Simulation summary

Within rigid-ion Morse (force field), orthorhombic Mg₄Zn₃O₇ [Imm2] (biaxial ε∥ = +3%, (010) plane) is found to have a V/N of 9.7 Å³ per atom.
Within r²SCAN, PtAgCuAl [Pmmm] (-1.6% uniaxial strain along [010]) is found to have a V/N of 14.4 Å³ per atom.
As measured, Ir (Fm-3m) has a volume of 14.15 Å³/atom (diffraction). Within PET-OMat-S (machine-learned potential), Ir [P63/mmc] is found to have a V/N of 14.5 Å³ per atom.
Within GFN1-xTB (tight binding), rhombohedral Ti₅C₂N₃ [R3̄m] is found to have a V/N of 9.5 Å³ per atom.
Within LDA, triclinic ordered Hf₀.₅Zr₀.₅Ge₀.₅Si₀.₅O₄ [P1̄] is found to have a V/N of 10.4 Å³ per atom.
trigonal ordered Sn₀.₅Ge₀.₂₅Si₀.₂₅ [P3m1] (+3% uniaxial deformation along [0001]) was studied in PET-OMAD-S (machine-learned potential), where its V/N equals 27.9 Å³ per atom.
tetragonal ordered SrTi₀.₅Zr₀.₅O₃ [P4mm] was studied in LDA, where its V/N equals 12.8 Å³ per atom.
Within optB88-vdW, monoclinic potassium hexachloroniobate(V) [P2₁] is found to have a V/N of 28.5 Å³ per atom.
Within PET-OMAD-S (machine-learned potential), Ni2GeSi [P21/m] (at 7.5 GPa) is found to have a V/N of 11.9 Å³ per atom.
Within Stillinger-Weber (force field), monoclinic ordered Cd₀.₈₇₅Hg₀.₁₂₅S [Cm] is found to have a V/N of 24.9 Å³ per atom.
As measured, unstrained SnO2 (P42/mnm) has a volume of 11.91 Å³/atom (diffraction). Within rigid-ion Morse (force field), rutile stannic oxide [P4₂/mnm] (biaxial ε∥ = -2.4%, (110) plane) is found to have a V/N of 11.5 Å³ per atom.
monoclinic ordered Ta₀.₅Nb₀.₅O₂ [P2₁/c] (biaxial ε∥ = -1%, (010) plane) was studied in MACE-MPA-0 (machine-learned potential), where its V/N equals 12.0 Å³ per atom.
Measurements on unstrained AgCuS (Cmcm) find a volume of 18.00 Å³/atom (diffraction). orthorhombic copper silver sulfide [Cmcm] (-2.4% uniaxial deformation along [100]) was studied in r²SCAN, where its V/N equals 18.3 Å³ per atom.
Within GGA-PBEsol, orthorhombic Mn₂CoNi [Pmmm] is found to have a V/N of 10.6 Å³ per atom.
As measured, TiO2 (P42/mnm) has a volume of 10.39 Å³/atom (300 K, diffraction). Within PET-OMAD-S (machine-learned potential), trigonal titania [P3₁21] is found to have a V/N of 19.6 Å³ per atom.
Within GGA-PBE, trigonal ZrSi₇C₈ [P3m1] is found to have a V/N of 11.2 Å³ per atom.